{"compound": "monoclinic CdSr2Zn3", "space_group": "Cm", "method": "r2SCAN meta-GGA", "net spin moment [μB/atom]": 0.00}
{"compound": "CrTi5Nb18O36", "space_group": "P3", "method": "r²SCAN+U", "density ρ [g/cm^3]": 5.37, "energy above the convex hull of competing phases [meV atom⁻¹]": 10}
{"compound": "tetragonal Pt2SSe", "space_group": "P-4m2", "system": "(102) surface plane", "method": "r2SCAN meta-GGA", "remark": "may be polar", "γ_surf [J m-2]": 0.95}
{"compound": "MnCoGe4", "space_group": "I4/m", "system": "dilute P solute", "method": "r2SCAN meta-GGA", "enthalpy of solution of P [eV]": -0.01, "P dissolution enthalpy under solute-saturated conditions [eV]": 1.19, "relaxation volume of the P solute [Å3]": -2.8}
{"compound": "La2HfO5", "space_group": "Pnma", "system": "start: r²SCAN", "method": "G0W0 from r²SCAN", "minimum direct band gap E_g (G0W0 on r2SCAN) [eV]": 6.15, "offset of the smallest direct gap above the band gap in G0W0 starting from r2SCAN [eV]": 0.06}
{"compound": "cubic MoRuV2", "space_group": "Fm-3m", "method": "GGA-PBEsol", "net spin moment [μB/atom]": 0.00}
{"compound": "X2-Lu2O5Si", "space_group": "C2/c", "method": "r²SCAN+rVV10", "incompressibility [GPa]": 102, "experimental value": "bulk modulus = 113 GPa (polycrystal, 295 K, impulse excitation)"}
{"compound": "V6IrSi", "space_group": "Pm-3", "system": "(211) surface", "method": "r2SCAN meta-GGA", "workfunction [eV]": 4.26}
{"compound": "orthorhombic GeO5Si3", "space_group": "Cmc21", "method": "HSE06 hybrid DFT", "volume per atom [Å³ per atom]": 19.8}
{"compound": "monoclinic CaO10P2Rb2W", "space_group": "C2", "system": "(110) surface plane, on: cation", "method": "r2SCAN meta-GGA", "adsorption energy for H2O bound to a cationic metal or metalloid centre [eV]": -1.49, "adsorption energy for NH3 bound to a cationic metal or metalloid centre [eV]": -1.12, "adsorption energy difference (H2O minus NH3) at a metal or metalloid cation site [eV]": -0.36}
{"compound": "tetragonal Pd6SbSn", "space_group": "P4/mmm", "system": "(100) surface plane", "method": "r2SCAN meta-GGA", "workfunction [eV]": 4.62}
{"compound": "ScAuAl2", "space_group": "Cmcm", "method": "r²SCAN+rVV10", "incompressibility [GPa]": 116}
{"compound": "tetragonal Ag2Lu", "space_group": "I4/mmm", "method": "r²SCAN+rVV10", "volume per atom [Å³ per atom]": 19.7}
{"compound": "AuCu3-type UGe3", "space_group": "Pm-3m", "method": "r²SCAN+rVV10", "volume per atom [Å³ per atom]": 18.7, "experimental value": "volume = 18.60 Å³/atom (diffraction)"}
{"compound": "tetragonal GaTi2W", "space_group": "P4/mmm", "method": "r²SCAN+rVV10", "density ρ [g/cm^3]": 9.26, "energy above the convex hull of competing phases [meV atom⁻¹]": 23, "cohesive energy [eV atom⁻¹]": 5.67, "DOS at the Fermi level [per eV per atom]": 0.52}
{"compound": "Zr4Cu3", "space_group": "I4/mmm", "system": "(107) surface", "method": "r2SCAN meta-GGA", "workfunction [eV]": 3.84}
{"compound": "calciotantite (CaO11Ta4)", "system": "(11-20) surface plane", "method": "r2SCAN meta-GGA", "γ_surf [J m-2]": 1.05}
{"compound": "cubic Ca3Cr2O12Ti3", "space_group": "Ia-3d", "method": "r²SCAN+U", "enthalpy of formation [eV atom⁻¹]": -3.16}
{"compound": "LaAg(CO3)2", "space_group": "Pmc21", "method": "PBE0", "net spin moment [μB/atom]": 0.00}
{"compound": "hexagonal B2CeRu3", "space_group": "P6/mmm", "method": "RPBE", "nitrogen adsorption energy calculated with the RPBE functional [eV]": -1.06}
{"compound": "monoclinic KO7V3", "space_group": "C2/m", "method": "r²SCAN+U", "shear modulus [GPa]": 41, "modulus of elasticity in tension [GPa]": 103}
{"compound": "orthorhombic IrLiO3", "space_group": "Pmma", "method": "r2SCAN meta-GGA", "density ρ [g/cm^3]": 7.97, "cohesive energy [eV atom⁻¹]": 4.69, "DOS at the Fermi level [per eV per atom]": 0.291}
{"compound": "K2CeMnO4", "space_group": "P2/m", "method": "r²SCAN+U", "net spin moment [μB/atom]": 0.00}
{"compound": "β-Ga2Se3", "space_group": "Cc", "system": "H interstitial", "method": "rev-vdW-DF2", "remark": "in a cell of 10 atoms", "effective volume of one added hydrogen atom [Å3]": 15.7}